First-principles data

- cubic NpSe [Pm3̄m, No. 221]: PBEsol volume per atom 21 Å³ per atom
- monoclinic C₁₈H₁₀S₂ [P2₁/c, No. 14]: vdW-DF3-opt2 volume per atom 10 Å³ per atom; vs experiment: volume = 10.55 Å³/atom (120 K, diffraction)
- YHfPt2 [P4/mmm]: PBEsol volume per atom 19 Å³ per atom
- rhombohedral TiSi₄C₅ [R3m, No. 160]: r2SCAN volume per atom 11 Å³ per atom
- stumpflite (PtSb): HSE06 volume per atom 21 Å³ per atom; vs experiment: volume = 20.10 Å³/atom (diffraction)
- monoclinic Zn₂PbHgTe₄ [C2/m, No. 12]: r2SCAN volume per atom 27 Å³ per atom
- monoclinic C₂N₄O₄Te₃ [C2/c, No. 15]: r2SCAN+D3(BJ) volume per atom 18 Å³ per atom
- HfTiMo2O10 [P-1]: HSE06 volume per atom 16 Å³ per atom
- tetragonal Ag₂Au₅Mg [I4/mmm, No. 139], (100) biaxial strain, ε = -0.75%: PET-OMAD-S (machine-learned potential) volume per atom 17 Å³ per atom
- orthorhombic Nb₂O₅ [Pmma, No. 51], (001) biaxial strain, ε = -1%: r2SCAN volume per atom 12 Å³ per atom; vs experiment: unstrained Nb2O5 (C2/c): volume = 11.91 Å³/atom (diffraction)
- trigonal SnHf₂S₅Se [P3m1, No. 156], (0001) biaxial strain, ε = +3%: PET-OMat-S+D3(BJ) (machine-learned potential) volume per atom 23 Å³ per atom
- monoclinic Sn₂NiCuAg₄ [Pm, No. 6], -0.5% uniaxial deformation along [100]: BLYP (remark: doubtful: it relaxed to a cell whose proportions differ from the given one's by over 8%) volume per atom 19 Å³ per atom
- orthorhombic SnAg₂S₂Te [Cmc2₁, No. 36]: PBEsol volume per atom 26 Å³ per atom
- tetragonal InTe [I4/mcm, No. 140], (100) biaxial strain, ε = -2.4%: BEEF-vdW volume per atom 34 Å³ per atom; vs experiment: unstrained InTe (Fm-3m): volume = 29.22 Å³/atom (diffraction)
- A15 V₃Sb: LAK volume per atom 15 Å³ per atom; vs experiment: volume = 15.07 Å³/atom (diffraction)
- orthorhombic BiSnAg [Fddd, No. 70]: PBEsol volume per atom 24 Å³ per atom